| Compound | Symmetry | Case | lab value | Theory | Remark | Result |
|---|---|---|---|---|---|---|
| rhombohedral NiCo$_{3}$Si$_{8}$ | R-3m | -3% biaxial strain in the (0001) plane | - | GGA-PBEsol | - | a-axis length 3.649 angstrom; unit-cell edge length c 37.87 angstrom; calculated density 5.250 g/cm^3; average nearest-neighbor distance 2.263 angstrom; distance from silicon to the closest atom in its first coordination shell 2.244 angstrom; distance from Si to its farthest first-shell neighbor 2.670 angstrom |
| Ni2In-type SnMn$_{2}$ | P6$_{3}$/mmc | +0.5% uniaxial strain along [1-100] | unstrained SnMn2 (P63/mmc): a = 4.38, c = 5.5 Å (diffraction) | GGA-PBE | - | a-axis length 4.509 angstrom; unit-cell edge length c 5.470 angstrom; calculated density 7.913 g/cm^3; average nearest-neighbor distance 2.643 angstrom; distance from manganese to the closest atom in its first coordination shell 2.597 angstrom; distance from Mn to its farthest first-shell neighbor 2.954 angstrom |
| orthorhombic Fe$_{10}$Re$_{2}$Tm | Immm | - | - | GGA-PBE | - | a-axis length 4.685 angstrom; unit-cell parameter b 8.414 angstrom; unit-cell edge length c 8.571 angstrom |
| tetragonal Zn$_{2}$CdMgO$_{4}$ | P4/mmm | - | - | LDA | - | a-axis length 3.083 angstrom; unit-cell edge length c 8.663 angstrom; calculated density 6.686 g/cm^3; average nearest-neighbor distance 2.079 angstrom |
| monoclinic SnTi$_{2}$TaSe$_{8}$ | P2/m | - | - | PBE+D3(BJ) | - | a-axis length 6.418 angstrom; unit-cell parameter b 3.558 angstrom; unit-cell edge length c 11.81 angstrom; calculated density 6.326 g/cm^3; average nearest-neighbor distance 2.585 angstrom; β (conventional cell) 90.42 degrees |
| hexagonal Mo$_{6}$WC$_{7}$ | P-6m2 | -1.6% biaxial strain in the (11-20) plane | - | r²SCAN | - | a-axis length 2.887 angstrom; unit-cell edge length c 19.46 angstrom; calculated density 9.844 g/cm^3; average nearest-neighbor distance 2.169 angstrom; distance from carbon to the closest atom in its first coordination shell 2.168 angstrom; distance from C to its farthest first-shell neighbor 2.188 angstrom |
| K2SbNbO6 | Pmm2 | - | - | GGA-PBEsol | - | a-axis length 3.979 angstrom; unit-cell parameter b 7.929 angstrom; unit-cell edge length c 4.005 angstrom; calculated density 5.111 g/cm^3; average nearest-neighbor distance 2.126 angstrom; distance from niobium to the closest atom in its first coordination shell 1.885 angstrom |
| SrNi2HfO6 | R-3c | - | - | PBE+U | - | a-axis length 5.218 angstrom; unit-cell edge length c 35.82 angstrom |
| tetragonal BaS$_{2}$ | I4/mmm | - | BaS2 (YbS2 type, C2/c): density 3.84 g/cm³ (single crystal, X-ray density, X-ray diffraction) | r2SCAN+D3(BJ) | - | a-axis length 4.307 angstrom; unit-cell edge length c 9.044 angstrom; calculated density 3.989 g/cm^3; average nearest-neighbor distance 2.474 angstrom; shortest Ba nearest-neighbor distance 3.221 angstrom |
| tetragonal Ni$_{4}$Fe$_{8}$P$_{5}$ | I4/m | - | - | GGA-PBE | - | a-axis length 8.511 angstrom; unit-cell edge length c 5.156 angstrom |
| Ga3Al2PAs4 | R3m | - | - | GGA-PBE | - | a-axis length 4.027 angstrom; unit-cell edge length c 49.33 angstrom; calculated density 4.270 g/cm^3; average nearest-neighbor distance 2.452 angstrom |
| NaLuTi2O6 | Amm2 | at 2.5 GPa | - | GGA-PBE | - | a-axis length 7.683 angstrom; unit-cell parameter b 5.413 angstrom; unit-cell edge length c 5.581 angstrom; calculated density 5.576 g/cm^3; average nearest-neighbor distance 1.963 angstrom; distance from sodium to the closest atom in its first coordination shell 2.479 angstrom |
| orthorhombic ZrSr$_{2}$O$_{4}$ | Pbam | +1% biaxial strain in the (010) plane | - | GGA-PBE | - | a-axis length 6.150 angstrom; unit-cell parameter b 10.25 angstrom; unit-cell edge length c 3.438 angstrom; calculated density 5.065 g/cm^3; average nearest-neighbor distance 2.241 angstrom; distance from strontium to the closest atom in its first coordination shell 2.517 angstrom |
| MgZnAsCl | P3m1 | at 3 GPa | - | r²SCAN | - | a-axis length 4.569 angstrom; unit-cell edge length c 4.911 angstrom; calculated density 3.741 g/cm^3; average nearest-neighbor distance 2.454 angstrom; distance from zinc to the closest atom in its first coordination shell 2.455 angstrom; distance from Zn to its farthest first-shell neighbor 2.455 angstrom |
| trigonal Co$_{3}$NiSiPb | P3m1 | -0.5% uniaxial strain along [0001] | - | GGA-PBEsol | - | a-axis length 3.936 angstrom; unit-cell edge length c 5.704 angstrom; calculated density 10.21 g/cm^3; average nearest-neighbor distance 2.346 angstrom; distance from lead to the closest atom in its first coordination shell 2.610 angstrom; distance from Pb to its farthest first-shell neighbor 3.176 angstrom |
| orthorhombic Mo$_{2}$Ti | Fmmm | +0.5% biaxial strain in the (010) plane | - | GGA-PBEsol | - | a-axis length 3.133 angstrom; unit-cell parameter b 4.494 angstrom; unit-cell edge length c 13.19 angstrom; calculated density 8.578 g/cm^3; average nearest-neighbor distance 2.684 angstrom; distance from titanium to the closest atom in its first coordination shell 2.714 angstrom |
| rhombohedral In$_{7}$As$_{2}$Sb$_{5}$ | R3m | - | - | GGA-PBE | - | a-axis length 4.606 angstrom; unit-cell edge length c 78.93 angstrom; calculated density 5.367 g/cm^3; average nearest-neighbor distance 2.787 angstrom |
| SnMgSiGeN4 | Cm | -1% biaxial strain in the (001) plane | - | r²SCAN | - | a-axis length 8.692 angstrom; unit-cell parameter b 5.435 angstrom; unit-cell edge length c 5.022 angstrom; calculated density 4.992 g/cm^3; average nearest-neighbor distance 1.841 angstrom; distance from magnesium to the closest atom in its first coordination shell 2.077 angstrom |
| HfTiO4 | P21212 | - | HfTiO4 (Pbcn): density 7.21 g/cm³ | GGA-PBE | - | a-axis length 4.732 angstrom; unit-cell parameter b 5.114 angstrom; unit-cell edge length c 5.677 angstrom; calculated density 7.018 g/cm^3; average nearest-neighbor distance 1.965 angstrom; distance from oxygen to the closest atom in its first coordination shell 1.907 angstrom |
| rhombohedral MnSr$_{2}$B$_{6}$O$_{12}$ | R-3 | - | - | PBE+U | - | a-axis length 6.999 angstrom; unit-cell edge length c 17.12 angstrom |
| tetragonal HgCdBr$_{2}$I$_{2}$ | P-4m2 | -0.5% uniaxial strain along [110] | - | PBE+D3(BJ) | - | a-axis length 4.311 angstrom; unit-cell edge length c 11.84 angstrom; calculated density 5.482 g/cm^3; average nearest-neighbor distance 2.741 angstrom; distance from cadmium to the closest atom in its first coordination shell 2.803 angstrom; distance from Cd to its farthest first-shell neighbor 2.803 angstrom |
| orthorhombic Al$_{2}$Ni | Immm | -1.6% biaxial strain in the (001) plane | - | GGA-PBE | - | a-axis length 3.108 angstrom; unit-cell parameter b 3.159 angstrom; unit-cell edge length c 8.164 angstrom; calculated density 4.667 g/cm^3; average nearest-neighbor distance 2.557 angstrom; distance from nickel to the closest atom in its first coordination shell 2.558 angstrom |
| tetragonal ZrHfN$_{2}$ | P4/nmm | +2% biaxial strain in the (001) plane | - | GGA-PBE | - | a-axis length 3.291 angstrom; unit-cell edge length c 9.061 angstrom; calculated density 10.07 g/cm^3; average nearest-neighbor distance 2.242 angstrom; distance from hafnium to the closest atom in its first coordination shell 2.219 angstrom; distance from Hf to its farthest first-shell neighbor 2.328 angstrom |
| orthorhombic Pb$_{8}$S$_{2}$Se$_{3}$Te$_{3}$ | Pmm2 | - | - | GGA-PBE | - | a-axis length 4.456 angstrom; unit-cell parameter b 8.912 angstrom; unit-cell edge length c 12.89 angstrom; calculated density 7.595 g/cm^3; average nearest-neighbor distance 2.979 angstrom |
| orthorhombic NbTaP$_{2}$ | Imm2 | +0.5% biaxial strain in the (001) plane | - | r²SCAN | - | a-axis length 3.343 angstrom; unit-cell parameter b 3.347 angstrom; unit-cell edge length c 34.19 angstrom; calculated density 8.745 g/cm^3; average nearest-neighbor distance 2.535 angstrom; distance from niobium to the closest atom in its first coordination shell 2.538 angstrom |
| B6N5P | Cm | -1.5% biaxial strain in the (001) plane | - | rev-vdW-DF2 | doubtful: a label or description may not fit the structure that was computed | a-axis length 13.02 angstrom; unit-cell edge length c 9.965 angstrom; calculated density 2.101 g/cm^3; average nearest-neighbor distance 1.475 angstrom; distance from phosphorus to the closest atom in its first coordination shell 1.834 angstrom; distance from P to its farthest first-shell neighbor 1.909 angstrom |
| tetragonal CuTi | P4/nmm | -4.5% biaxial strain in the (001) plane | unstrained CuTi (γ, tetragonal, P4/nmm): a = 3.108, c = 5.887 Å; unstrained CuTi (amorphous): density 6.25 g/cm³ | LDA | - | a-axis length 2.906 angstrom; unit-cell edge length c 6.177 angstrom; calculated density 7.095 g/cm^3; average nearest-neighbor distance 2.504 angstrom; distance from copper to the closest atom in its first coordination shell 2.438 angstrom; distance from Cu to its farthest first-shell neighbor 2.857 angstrom |
| orthorhombic Pt$_{2}$SiGe | Pmc2$_{1}$ | +1% biaxial strain in the (001) plane | - | GGA-PBE | - | a-axis length 3.726 angstrom; unit-cell parameter b 6.163 angstrom; unit-cell edge length c 5.686 angstrom; calculated density 12.48 g/cm^3; average nearest-neighbor distance 2.450 angstrom; distance from platinum to the closest atom in its first coordination shell 2.399 angstrom |
| trigonal TaSi$_{2}$C$_{3}$ | P3m1 | -1.5% uniaxial strain along [0001] | - | GGA-PBEsol | - | a-axis length 3.167 angstrom; unit-cell edge length c 7.925 angstrom; calculated density 6.591 g/cm^3; average nearest-neighbor distance 1.923 angstrom; distance from silicon to the closest atom in its first coordination shell 1.891 angstrom; distance from Si to its farthest first-shell neighbor 1.914 angstrom |
| monoclinic GaSc$_{2}$YN$_{4}$ | C2/m | - | - | GGA-PBEsol | - | a-axis length 10.61 angstrom; unit-cell parameter b 3.197 angstrom; unit-cell edge length c 5.552 angstrom; calculated density 5.429 g/cm^3; average nearest-neighbor distance 2.214 angstrom; β (conventional cell) 98.55 degrees |
| tetragonal Al$_{2}$NiRu | P4mm | - | - | GGA-PBE | - | a-axis length 3.002 angstrom; unit-cell edge length c 17.22 angstrom; calculated density 6.859 g/cm^3; average nearest-neighbor distance 2.546 angstrom |
| rhombohedral FeMn$_{3}$Bi$_{4}$O$_{12}$ | R3 | - | - | PBE+U | - | a-axis length 5.633 angstrom; unit-cell edge length c 28.13 angstrom |